Simulation summary

MgZnO$_2$ [Cmmm]
functional: HSE
calculated minimum vertical band gap: 3.782 eV
lab value: MgZnO2 (alloy, P63mc): band gap = 4.5 eV (film)

Sn$_3$Ge$_3$Si$_6$N$_{16}$ [P1], biaxially strained by -2.25% in the (010) plane
functional: revTPSS
calculated minimum vertical band gap: 2.871 eV

Zn$_3$InScO$_6$ [R3m], uniaxially strained by +1% along [11-20]
functional: r²SCAN
calculated minimum vertical band gap: 1.454 eV

La$_2$O$_2$Se [P-3m1], uniaxially strained by -2% along [0001]
functional: GGA-PBEsol
calculated minimum vertical band gap: 2.668 eV

CuPt-type InGaAs$_2$
functional: HSE
calculated minimum vertical band gap: 0.481 eV
lab value: Ga0.5In0.5As (alloy, F-43m): band gap = 0.72 eV (polycrystal, 300 K, direct, n = 5e16 to 2.5e18 cm-3, photoconductivity)

Ag$_3$CuCl$_2$Br$_2$ [R-3m], at 1 GPa
functional: HSE
calculated minimum vertical band gap: 1.774 eV

Mg$_2$CdZnO$_4$ [P4/mmm]
functional: GGA-PBE
calculated minimum vertical band gap: 2.023 eV

GaAlN2 [P3m1], -1.5% uniaxial strain along [0001]
functional: GGA-PBEsol
calculated minimum vertical band gap: 2.804 eV

NaLaHfZrO6 [F-43m], on the lattice of NaLaHfTiO6
functional: LAK
calculated minimum vertical band gap: 3.904 eV

Ga$_2$AlN$_3$ [P3m1], uniaxially strained by +0.8% along [0001]
functional: PBE0@PBE
calculated minimum vertical band gap: 4.223 eV
lab value: Ga2AlN3 (alloy, P63mc): band gap = 4.09 eV (film, photoluminescence peak)

CsH [Pm-3m]
functional: HSE06@PBE
calculated minimum vertical band gap: 3.640 eV
lab value: CsH (Fm-3m): band gap = 4.4 eV (at zero pressure)

high quartz (SiO$_2$), biaxially strained by +2% in the (0001) plane
functional: HSE06@PBE
calculated minimum vertical band gap: 7.603 eV
lab value: unstrained SiO2 (P42/mnm): optical gap = 8.75 eV (single crystal, 290 K, optical absorption threshold)